ZnCu₂GeS₂Se₂ [Fmm2] was studied in HSE06, where its calculated band gap equals 1.17 eV. Measurements on ZnCu2GeS2Se2 (alloy, I-4) find a band gap of 1.69 eV (film, external quantum efficiency edge).
Within r2SCAN+D3(BJ), RuI₃ [P6₃/mcm] is found to have a calculated band gap of 0.00 eV.
Within r²SCAN, MnK₂GeF₆ [R3̄] (+2% isotropic strain within the (0001) plane) is found to have a calculated band gap of 2.69 eV.
WHfSSe2Te [P3m1] was studied in HSEsol, where its calculated band gap equals 0.00 eV.